wurtzite boron nitride, [0001] axis strained uniaxially by -1.5% / PBEsol+D3(BJ) / lowest zone-center optical phonon frequency (negative if imaginary): 469.2 1/cm / one-third of the trace of the high-frequency dielectric tensor: 4.615; vs experiment: unstrained BN (cubic, F-43m): electronic permittivity = 4.5 (300 K)
KBi2 (space group Fd-3m), +3.6% biaxial strain in the (001) plane / r2SCAN (remark: doubtful: the k-mesh, or the interpolation on it, may be too coarse) / average volume per atom: 37.0 A^3/atom
spinel Rh2CuSe4 / LDA / computed VBM–CBM gap: 0.00 eV; vs experiment: band gap = 0 eV (a metal, no gap)
Hf3VN4 (space group Pm-3m), on the lattice of Hf3TiN4 / MACE-MPA-0 (machine-learned potential) / isotropic aggregate V_P: 6.014 km s⁻¹ / v_t (polycrystal): 3.300 km s⁻¹ / elastic-constant Debye temperature T_D: 489.0 K
Hg2PbSeTe2 (space group Imm2) / LDA / computed VBM–CBM gap: 0.55 eV
bismuth antimonate (space group P21/c), (001) in-plane biaxial strain of -4.5% / HSE06@PBE / computed smallest valence-to-conduction band gap at the same k-point: 2.877 eV
zinc-blende niobium mononitride (space group F-43m) / PET-MAD-S 1.6 (machine-learned potential) / relative energy (rocksalt phase = 0): 241.9 meV atom⁻¹
t-hafnia, [100] axis strained uniaxially by +0.8% / GW (G0W0 from PBE) / computed VBM–CBM gap: 6.11 eV; vs experiment: unstrained HfO2 (monoclinic, P21/c): band gap = 5.7 eV
Si2GeO6 (space group C222), (010) in-plane biaxial strain of +1% / mBJ / conduction-band effective mass: 0.62 m0
InB2N3 (space group Fmm2) / HSE06@PBE / computed smallest valence-to-conduction band gap at the same k-point: 4.228 eV
VW2Ti3N6 (space group Amm2) / LDA / DOS near E_F (about ±0.4 eV): 0.424 states/eV per atom
Ga3InSb4 (space group Amm2) / PBE / lowest zone-center optical phonon frequency (negative if imaginary): 34.08 1/cm
ZnAu3 (space group R-3m) / PET-OMat-S (machine-learned potential) / Hill shear modulus: 10.96 GPa / Hill-averaged Young's modulus: 31.89 GPa / stiffness matrix element C11: 124.2 GPa / stiffness matrix element C12: 108.3 GPa / stiffness matrix element C13: 109.2 GPa / stiffness matrix element C33: 176.2 GPa
Al2NiRu (space group P4/mmm) / PBEsol / stiffness matrix element C13: 126.9 GPa / stiffness matrix element C33: 331.8 GPa / stiffness matrix element C44: 120.5 GPa
Pb2Si6C7Ge (space group P3m1), -3.6% biaxial (0001) strain at constant perpendicular cell length / LDA / DOS near E_F (about ±0.4 eV): 0.141 states/eV per atom / strain-induced change in total energy: 41.74 meV atom⁻¹ / average in-plane stress (tensile positive): -13.73 GPa
VWS4 (space group P-6m2) / PBE / net magnetization: 0.13 μB/atom
Sr3NP (space group Pm-3m) / HSE06@PBE / computed smallest valence-to-conduction band gap at the same k-point: 1.510 eV
Fe4YGe2 (space group Pnnm) / PBE / net magnetization: 1.18 μB/atom
Sn2InAu (space group P-3m1) / PET-MAD-S 1.6 (machine-learned potential) / compression modulus: 45 GPa
Zn5S3Se2 (space group R3m) / PBE / a: 3.931 Å / c: 48.27 Å / crystal density: 4.481 g/cm^3 / mean nearest-neighbour distance: 2.388 Å / shortest Zn–neighbor distance in the first coordination shell: 2.353 Å / maximum distance from Zn to its first-shell neighbors: 2.488 Å
cubic double perovskite BiKRb2F6 / r2SCAN / harmonic mean of the directional hole effective masses: 2.025 m0
Li3BIn (space group Pm-3m) / MACE-MPA-0 (machine-learned potential) (remark: without LO-TO splitting) / ω_max(Γ): 646 1/cm
barium orthoplumbate (space group I4/mmm), fixed Ba2SnO4 cell / HSE06 / computed smallest valence-to-conduction band gap at the same k-point: 3.020 eV
Zn4MgO5 (space group P3m1), [1-100] axis strained uniaxially by +3% / rigid-ion Morse (force field) / strain-induced change in total energy: 3.245 meV atom⁻¹ / uniaxial stress σ (positive in tension): 3.009 GPa
InSrRbP2 (space group P-4m2) / PBE0@PBE / computed smallest valence-to-conduction band gap at the same k-point: 1.977 eV
AgLi3 (space group Fm-3m), (001) in-plane biaxial strain of +0.8% / PBEsol / computed VBM–CBM gap: 0.00 eV
LiNa5S6 (space group Amm2) / r2SCAN / average volume per atom: 21.4 A^3/atom
Ga2CoFe (space group P21) / SevenNet-l3i5 (machine-learned potential) / Hill shear modulus: 27.07 GPa / Hill-averaged Young's modulus: 75.36 GPa / Poisson's ratio (Hill): 0.392 / isotropic aggregate V_P: 4.333 km s⁻¹ / v_t (polycrystal): 1.826 km s⁻¹ / elastic-constant Debye temperature T_D: 261.4 K
Ge2Si3C3Sn2 (space group R3m) / SevenNet-0 (machine-learned potential) / Hill shear modulus: 14.70 GPa / Hill-averaged Young's modulus: 41.81 GPa / stiffness matrix element C11: 144.7 GPa / stiffness matrix element C12: 70.08 GPa / stiffness matrix element C13: 59.04 GPa / stiffness matrix element C33: 143.1 GPa
SnMgO2 (space group P21/m) / rev-vdW-DF2 / crystal density: 4.490 g/cm^3 / mean nearest-neighbour distance: 2.043 Å / a: 4.987 Å / lattice constant b: 3.559 Å / c: 7.494 Å / ∠(a, c) of the conventional cell: 103.3 degrees
rock-salt hafnium mononitride / PBE / DOS near E_F (about ±0.2 eV): 0.299 states/eV per atom / average electron speed at the Fermi level: 11.05 10⁵ m/s / Hill shear modulus: 155.6 GPa / Hill-averaged Young's modulus: 390.8 GPa / stiffness matrix element C11: 576.3 GPa / stiffness matrix element C12: 111.0 GPa; vs experiment: shear modulus = 174 GPa (rock salt), Young's modulus = 411 GPa (rock salt), C11 = 679 GPa (295 K, neutron scattering), C12 = 119 GPa (rock salt)
Mg2Cd2I5Cl3, sheet, +4% biaxial strain in its plane / PBEsol / strain-induced change in total energy: 15.41 meV atom⁻¹ / mean in-plane stress (σ_xx + σ_yy)/2 (negative in compression): 1.317 N/m